DFT results

Crystal; Space group; System; Method; Remark; Result; experiment
AlAg5NiRu; Pmm2; -; DFT-PBEsol; -; "optical reflectivity at a wavelength of 589 nm 58.66 %; refractive index n (λ = 589 nm) 2.934; Im(ñ) at 589 nm 3.593; refractive index n (λ = 193 nm) 1.335; Im(ñ) at 193 nm 1.686"; -
Na2TeF6; P312; -; DFT-HSE06; -; "threshold energy for strong absorption (10 per micrometer) 5.158 eV; optical reflectivity at a wavelength of 589 nm 5.004 %; refractive index n (λ = 589 nm) 1.576; Im(ñ) at 589 nm 0.000; refractive index n (λ = 193 nm) 2.102; Im(ñ) at 193 nm 1.082"; -
Fe3Co3Pt2; P4mm; -; SCAN+rVV10; -; magnetic moment per atom 1.87 μB/atom; -
Al6Ru2Mo; Fmmm; biaxially strained by -0.5% in the (001) plane; DFT-r2SCAN; -; volume per atom 14.1 Å3/atom; -
ReSnSSe3; Pm; -; r2SCAN+SOC; -; magnetic moment per atom 0.25 μB/atom; -
C6H28N6S6Si2; P-1; -; mBEEF; doubtful: it includes the strain energy of another functional's geometry; formation energy per atom -0.32 eV/atom; -
barium zincate; P3121; -; DFT-PBEsol; -; volume per atom 16.5 Å3/atom; volume 17.00 Å³/atom (diffraction)
Zn2Hg2CdS5; R3m; -; DFT-PBEsol; -; harmonic mean of the directional hole effective masses 0.205 m0; -
AlTa5; Cmmm; uniaxially strained by +1.5% along [010]; DFT-PBEsol; -; "N(E) within ~0.2 eV of E_F 0.945 states/eV per atom; strain energy E_s 1.960 meV/atom; uniaxial normal stress (compression negative) 2.535 GPa"; -
MgCu2SiSe4; Pmn21; -; DFT-PBEsol; -; calculated band gap E_g 0.85 eV; -
Y4CGa2; I4/mmm; -; DFT-HSE06; -; bulk elastic modulus 68 GPa; -
Pb2BaTe3; P-3m1; biaxially strained by +1% in the (0001) plane; evGW0@PBEsol; -; "threshold energy for strong absorption (10 per micrometer) 2.257 eV; optical reflectivity at a wavelength of 589 nm 41.09 %; refractive index n (λ = 589 nm) 4.566; Im(ñ) at 589 nm 0.147; refractive index n (λ = 193 nm) 0.963; Im(ñ) at 193 nm 1.169"; -
Pb8S3O2SeTe2; Pmm2; -; DFT-PBEsol; -; volume per atom 27.0 Å3/atom; -
Tl3AsSeS2; Cm; -; DFT-r2SCAN; -; calculated smallest direct gap 1.181 eV; -
Y3NiZn2Al3; P-62m; -; DFT-HSE06; doubtful: it includes the strain energy of another functional's geometry; formation energy per atom -0.60 eV/atom; -
PdCoY2C; P4/mmm; biaxially strained by +1% in the (001) plane; DFT-r2SCAN; -; calculated band gap E_g 0.00 eV; -
CaSr2PdO5; Immm; -; DFT-r2SCAN; -; volume per atom 14.4 Å3/atom; -
U2Co3Si; P63/mmc; +3.6% biaxial strain in the (0001) plane, other dimensions held; BEEF-vdW; -; calculated band gap E_g 0.00 eV; -
AlAg2BO4; I-4; -; SevenNet-l3i5 (machine-learned potential); -; "elastic modulus C44 48.15 GPa; ν (Hill average) 0.373; polycrystalline longitudinal sound velocity 5.866 km/s; transverse acoustic velocity v_T in polycrystalline form 2.641 km/s; θ_D from elastic constants 395.7 K"; -
CrLiRb2I6; P-3m1; -; DFT-HSE06; -; formation energy per atom -1.27 eV/atom; -
WFeO4Cl; Pmmn; up-down-up-down spin configuration; DFT-HSE06; -; "largest local magnetic moment (spin contribution) 4.189 μB; energy referenced to the calculation started from parallel spins -3.368 meV per Fe atom"; -
AuCuNi2Se8; C2/m; -; OFR2; -; N(E) within ~0.4 eV of E_F 0.486 states/eV per atom; -
RuPtF6; P312; -; MACE-MPA-0 (machine-learned potential); -; volume per atom 13.4 Å3/atom; -
Ti2WS6; P-6m2; -; rev-vdW-DF2; -; formation energy per atom -1.18 eV/atom; -